CaF2 in Fm-3m, at 2.5 GPa / GW (G0W0 from PBE) / calculated bandgap: 10.92 eV [experimental value: CaF2 (Fm-3m) at ambient pressure: band gap = 12.0 eV]
monoclinic Nb$_2$AsP in Cm / r2SCAN meta-GGA / electronic DOS in a window of about ±0.4 eV centered on the Fermi energy: 0.245 states/eV per atom
orthorhombic GeSi$_2$O$_6$ in C222 / PW91 / calculated bandgap: 4.68 eV
B2 ruthenium monoaluminide, -2.4% strain applied along the [110] axis / PET-MAD-S 1.6 (machine-learned potential) (remark: without LO-TO splitting) / ω$_{max}$(Γ): 346 cm^-1
CuBiNF in P3m1 / r2SCAN meta-GGA / reciprocal of the direction-averaged inverse hole effective mass: 2.502 m₀
Na6AsPO8 in P23, at 2.5 GPa / mBJ (remark: doubtful) / reciprocal of the direction-averaged inverse hole effective mass: 8.236 m₀
monoclinic Sn$_2$GeSiO$_8$ in P2/m, -2% equibiaxial strain in (001) / GGA-PBEsol (remark: without LO-TO splitting) / ω$_{max}$(Γ): 845 cm^-1
hcp Ru in P63/mmc / GGA-PBEsol / theoretical density: 12.62 g/cm^3 / mean nearest-neighbour (NN) spacing: 2.629 Å / unit cell dimension a: 2.691 Å / lattice parameter c: 4.241 Å / ⟨d⟩ from the Ru site to its 12 NNs: 2.660 Å [experimental value: density = 12.4 g/cm³ (hexagonal), a = 2.704, c = 4.279 Å (293 K, graphical extrapolation from 303 K, X-ray diffraction)]
TiSi in Cmmm / GGA-PBEsol / electronic DOS in a window of about ±0.2 eV centered on the Fermi energy: 0.539 states/eV per atom / average Fermi velocity: 4.411 10⁵ m/s
trigonal W$_2$SSe$_3$ in P3m1, -0.5% strain applied along the [1$\bar{1}$00] axis / GW (G0W0 from PBE) / calculated bandgap: 1.25 eV
high quartz (silicon(IV) oxide), +1.2% equibiaxial strain in (0001) / DFT-LDA (remark: doubtful) / reciprocal of the direction-averaged inverse hole effective mass: 2.961 m₀
Fe2Co2PdNi3 in Pmm2 / WC / E$_{form}$: -0.04 eV/atom
trigonal elemental sulfur in P3$_1$21 / r2SCAN meta-GGA (remark: doubtful) / unit cell dimension a: 4.601 Å
Ca2O6RuSn in I4/m, #87, on the lattice of Sr2RuSnO6 / GGA-PBEsol / electronic DOS in a window of about ±0.2 eV centered on the Fermi energy: 0.468 states/eV per atom / spin polarization near the Fermi level: -99.87 % / largest local magnetic moment (spin contribution): 1.415 μB
rhombohedral rhenium(VI) chloride in R$\bar{3}$ / SCAN (remark: doubtful: the run may have ended in a false, metastable or unconverged electronic or spin state) / electronic DOS in a window of about ±0.2 eV centered on the Fermi energy: 0.893 states/eV per atom / largest local magnetic moment (spin contribution): 0.000 μB
PdPt3SiGe3 in Pm, -1.5% biaxial strain in the (001) plane / r2SCAN meta-GGA / maximum first-shell Ge–neighbour separation r$_{max}$: 2.959 Å / strain perpendicular to the (001) plane: 1.713 %